compound; symmetry; case; functional; remark; result; experiment
Tl2CaPbBr6; Fm-3m; -; B3LYP; -; calculated smallest direct gap 4.413 eV; -
ordered Cd₀.₂₅Mg₀.₇₅O; R-3m; -; AK13; -; electron effective mass 0.56 electron masses; -
Cd₃BeSSe₃; P3m1; -; GGA-PBEsol; -; lowest optical phonon at the zone centre (negative if imaginary) 25.19 cm⁻¹; -
NbGeW₂Si₂; Amm2; -; RPA@r2SCAN; -; formation energy 0.15 eV per atom; -
Cs2KRhF6; Fm-3m; -; DFT-LDA; -; electron effective mass 1.90 electron masses; -
Ba₂Cu₂BiAs; P-6m2; P-6m2 order with 50% unlike pairs; r²SCAN; -; formation energy -0.78 eV per atom; -
Zr₂Co₃Ni; R-3m; -; mBEEF; -; density of states within about 0.2 eV of the Fermi level 1.222 states/eV per atom; -
Ni₂CuAl₅; P2; -; SevenNet-l3i5 (machine-learned potential); -; formation energy -0.33 eV per atom; -
TiPtGe; P21/m; -; r²SCAN; -; "density 11.23 g/cm³; mean distance to the nearest neighbour 2.567 Å; lattice constant a 4.044 Å; lattice constant b 3.639 Å; lattice constant c 6.441 Å; β of the conventional cell 100.0 °"; -
CrPd₈; I4/mmm; spins alternating (001) planes; GGA-PBEsol; -; magnetic moment 0.00 μB per atom; -
CaMnO2; P4/mmm; spins up-up-down-down; optPBE-vdW; -; calculated band gap 0.00 eV; -
Fe7Co3; P3m1; -; DFT-LDA; -; "density of states within about 0.2 eV of the Fermi level 1.856 states/eV per atom; spin polarisation near the Fermi level -1.13 %; largest spin moment on one atom 2.035 μB"; -
HgZnTe2; P3m1; -; GGA-PBEsol; -; formation energy -0.24 eV per atom; -
CdSc2SiO6; R3; -; GGA-PBEsol; doubtful; hole mass (harmonic mean over directions) 3.390 m_e; -
PbSi₄; Imm2; -; PET-OMAD-S (machine-learned potential); -; bulk modulus 68 GPa; -
Nb2Au; I4/mcm; -; DFT-LDA; -; density of states within about 0.2 eV of the Fermi level 0.961 states/eV per atom; -
Co₂Ag₂Rh₃; Cm; on the lattice of Co2Ag2Cu3; HSEsol; -; calculated band gap 0.00 eV; -
Ni2MnGa; I4/mmm; -; N12; -; "density of states within about 0.2 eV of the Fermi level 0.574 states/eV per atom; mean Fermi velocity 3.419 10⁵ m/s; spin polarisation near the Fermi level -20.38 %; largest spin moment on one atom 3.130 μB; magnetocrystalline anisotropy (positive for an easy axis) -0.142 meV/atom; magnetocrystalline anisotropy per volume (positive for an easy axis) -1.953 MJ/m³"; "Ni2MnGa (L2_1, Fm-3m): ordered moment 3.86 μB (for Mn); Ni2MnGa (martensite): magnetic anisotropy constant 0.117 MJ/m³ (single crystal, uniaxial constant Ku, martensite phase)"
Fe5Co2Pd; I-4m2; -; GGA-PBEsol; doubtful: the cells may differ in a second way, such as a distortion that only some of them made, so their differences needn't come from the stated change; magnetic moment 2.08 μB per atom; -
Ba₃Mg₂Cu₂Bi₄; P-3m1; +1% biaxial strain in the (0001) plane; SevenNet-l3i5+D3(BJ) (machine-learned potential); -; "energy relative to the unstrained cell 1.443 meV/atom; mean in-plane stress, positive in tension 0.727 GPa"; -
elemental silicon-III; -; -; GFN1-xTB (tight binding); -; volume 20.2 Å³ per atom; volume 18.26 Å³/atom (diffraction)
C18H12N4; P-1; +1.5% biaxial strain in the (001) plane; DD-r2SCANH; -; calculated band gap 3.33 eV; -
Fe₅GaCd₂; P4/mmm; -; GGA-PBEsol; -; calculated band gap 0.00 eV; -
RbMgLiTe₂; I-4m2; -; PET-MAD-S 1.6 (machine-learned potential); -; bulk modulus 19 GPa; -